## InGeTe3 in P-31m
derived from G0W0@r2SCAN results
calculated G0W0 band gap: 1.15 eV

## Al$_{2}$WO$_{6}$ in P312
derived from G0W0@r2SCAN results
calculated G0W0 band gap: 4.43 eV

## InZrCl4F in C2/m
derived from G0W0@r2SCAN results
calculated G0W0 band gap: 4.45 eV

## GaTiO$_{3}$I in R$\bar{3}$
derived from G0W0@r2SCAN results
calculated G0W0 band gap: 3.82 eV

## orthorhombic tin selenide in Pnma
derived from G0W0@r2SCAN results
calculated G0W0 band gap: 0.90 eV
expt.: band gap 0.99 eV (orthorhombic (GeS-type, Pnma), single crystal, 20 K, x-polarised optical absorption)